Crystal; Symmetry; System; Functional; Remark; Result; experiment
CrMoN2; P-3m1, no. 164; -; PBEsol; -; "elastic constant C13 232.3 GPa; elastic constant C33 840.7 GPa; elastic constant C44 288.6 GPa"; -
SnMoSe2Te2; P-6m2, no. 187; -; PBE+D3(BJ); -; bulk modulus 45 GPa; -
InGa3O6; R3, no. 146; +3% biaxial strain in the (0001) plane, other dimensions held; GLLB-SC; -; computed smallest direct gap 3.916 eV; In0.5Ga1.5O3 (alloy, monoclinic beta-Ga2O3 type (dominant), C2/m): band gap = 4.55 eV (film)
FeCo2; P-6m2, no. 187; -2.4% biaxial strain in the (0001) plane; PBEsol; doubtful; "density of states within about 0.2 eV of the Fermi level 1.381 states/eV per atom; spin polarisation near the Fermi level -7.87 %; largest spin moment on one atom 1.558 μB; energy relative to the unstrained cell 7.791 meV/atom; mean in-plane stress, positive in tension -16.20 GPa"; -
In2AlGaP3As; Amm2, no. 38; -; r²SCAN; -; energy of formation -0.46 eV per atom; -
wurtzite mercury sulfide; -; -3.6% uniaxial strain along [11-20]; BLYP; -; volume 28.6 Å³ per atom; unstrained HgS (F-43m): volume = 25.05 Å³/atom (diffraction)
WPb2; P6222; -; PBE; -; volume 22.8 Å³ per atom; -
α-NaAlO2; R-3m; -2.4% biaxial strain in the (0001) plane; PBE; -; computed band gap 4.98 eV; -
InGaAl3As5; R3m, no. 160; -0.75% biaxial strain in the (0001) plane; PBE; -; "lattice constant a 4.085 Å; lattice constant c 50.67 Å; density 4.354 g/cm³; mean distance to the nearest neighbour 2.492 Å; shortest distance from Al to its first shell of neighbours 2.481 Å; longest distance from Al to its first shell of neighbours 2.494 Å"; -
TiNbN2; P4/mmm, no. 123; -2% uniaxial strain along [100]; MACE-MPA-0 (machine-learned potential); -; volume 10.2 Å³ per atom; -
Ni2AsI; -; atomically thin sheet; rSCAN; -; "density of states within about 0.2 eV of the Fermi level 0.750 states/eV per atom; spin polarisation near the Fermi level -45.41 %; largest spin moment on one atom 0.656 μB"; -
FeCoNi; P2/m, no. 10; -0.8% uniaxial strain along [001]; PBE; -; volume 11.1 Å³ per atom; -
Sc5Ni15B; P4/mmm, no. 123; -; PBE; -; largest spin moment on one atom 0.280 μB; -
PtPb2; P31m, no. 157; -; LDA; -; density of states within about 0.4 eV of the Fermi level 0.495 states/eV per atom; -
Mg4Rh6Co3Pd; P63/mmc, no. 194; -; PBE; -; net moment 0.66 μB per atom; -
rock-salt SrO; Fm-3m; -; PBE; -; bulk modulus 94 GPa; bulk modulus = 91.2 GPa